formula; symmetry; case; functional; remark; result; expt.
ordered Ta₀.₅Nb₀.₅PtPd₄; C2/m, no. 12; +4.5% uniaxial deformation along [100]; r2SCAN+SOC; -; average DOS within approximately ±0.4 eV of the Fermi level 0.586 states/eV per atom; -
PdSe (palladium monoselenide); P4₂/mmc, no. 131; under 6 GPa; DFT-LDA; -; volume 19.6 Å³/atom; PdSe (P42/mbc) at ambient pressure: volume = 19.50 Å³/atom (153 K, diffraction)
PtIrWV; Pmmm, no. 47; -; r2SCAN meta-GGA; -; ΔHf -0.43 eV atom⁻¹; -
LaAu4Zn; F-43m; -; DFT (PBEsol); doubtful: two programs disagree under PBEsol; "ν_VRH 0.458; aggregate shear-wave velocity VS 0.865 km s⁻¹; Debye temperature from elastic constants 108.4 K"; -
SnNiPtSc; F4̄3m, no. 216; -; MS2; -; volume 16.2 Å³/atom; -
ordered Ta₂.₅Nb₀.₅C₂; P4/m, no. 83; under 3 GPa; DFT (PBEsol); -; average DOS within approximately ±0.2 eV of the Fermi level 0.409 states/eV per atom; -
Ga₂InB₂As₅; R3m, no. 160; under 3 GPa; HSE06 hybrid DFT; -; calculated electronic band gap 0.29 eV; -
Al₂GaIn₃N₆; P3m1, no. 156; (0001) biaxial strain, ε = -2.4%; DFT (PBEsol); -; "strain-induced change in total energy 15.21 meV atom⁻¹; mean biaxial stress (tension positive) -8.046 GPa"; -
MgO; P42/mnm; -; HSE06 hybrid DFT; -; calculated minimum direct energy gap 5.153 eV; MgO (Fm-3m): band gap = 7.7 eV (direct, optical)
ordered GaTe₀.₅S₀.₅; R3m, no. 160; -; DFT (PBEsol); -; wavenumber of the lowest-lying optical phonon at the Brillouin zone centre (negative if imaginary) 80.05 1/cm; -
PbPt₄Ti₄Si₃; I4̄2m, no. 121; -; AM05; -; calculated minimum direct energy gap 0.899 eV; -
Al₃Pt₂Y; P6/mmm, no. 191; -; DFT (PBEsol); -; B0 141 GPa; -
TiPtNiZn; I-4m2; -; HISS+SOC; -; average DOS within approximately ±0.2 eV of the Fermi level 0.067 states/eV per atom; -
InGa5B2Sb8; R3m; -3% uniaxial strain along [11-20], other dimensions held; r2SCAN meta-GGA; -; "nearest-neighbor distance averaged over all atoms 2.501 Å; shortest Ga–neighbor distance in the first coordination shell 2.579 Å; maximum distance from Ga to its first-shell neighbors 2.631 Å"; -
ordered In₀.₂₅Ga₀.₇₅As₀.₅Sb₀.₅; R3m, no. 160; (112̄0) biaxial strain, ε = -3%; r2SCAN meta-GGA; -; wavenumber of the lowest-lying optical phonon at the Brillouin zone centre (negative if imaginary) 28.29 1/cm; -
CsOsF₆ (caesium hexafluoroosmate(V)); R3̄, no. 148; -1.5% uniaxial deformation along [11̄00]; HSE06 hybrid DFT; -; calculated electronic band gap 3.71 eV; -
TiTaAl; P63/mmc; -; DFT-LDA; -; ΔHf -0.32 eV atom⁻¹; -
rhombohedral antimony tritelluride; -; -1.6% uniaxial deformation along [11̄00]; rVV10; -; volume 34.0 Å³/atom; unstrained Sb2Te3 (R-3m): volume = 31.24 Å³/atom (diffraction)
CaAuRuSi2; I-4m2; -; MACE-MPA-0 (machine-learned potential); -; "arithmetic mean of the Voigt and Reuss shear moduli 47.19 GPa; Young's modulus (Voigt–Reuss–Hill average) 124.3 GPa; C11 166.6 GPa; C12 73.67 GPa; C13 90.31 GPa; C33 177.8 GPa"; -
Ag₂Au₃; C2/m, no. 12; (001) biaxial strain, ε = -2.4%; EAM (force field); without LO-TO splitting; highest phonon wavenumber at q = 0 (without LO–TO splitting) 162 1/cm; -
RhZrAs; F4̄3m, no. 216; -; DFT (PBEsol); -; "C44 74.24 GPa; ν_VRH 0.328; polycrystalline longitudinal sound velocity 5.524 km s⁻¹; aggregate shear-wave velocity VS 2.793 km s⁻¹; Debye temperature from elastic constants 353.6 K"; -
Ag₄C₂S₃O₃; Pm, no. 6; -; r2SCAN meta-GGA; -; "hole effective mass (harmonic mean over directions) 1.049 m_e; highest Γ-point phonon frequency of the simulation cell 1594 1/cm"; -
KRbCsP; F4̄3m, no. 216; -; PET-MAD-S 1.6+D3(BJ) (machine-learned potential); -; wavenumber of the lowest-lying optical phonon at the Brillouin zone centre (negative if imaginary) 74.76 1/cm; -
PtRhSc₂; P4/mmm, no. 123; -; r2SCAN meta-GGA; without LO-TO splitting; highest phonon wavenumber at q = 0 (without LO–TO splitting) 311 1/cm; -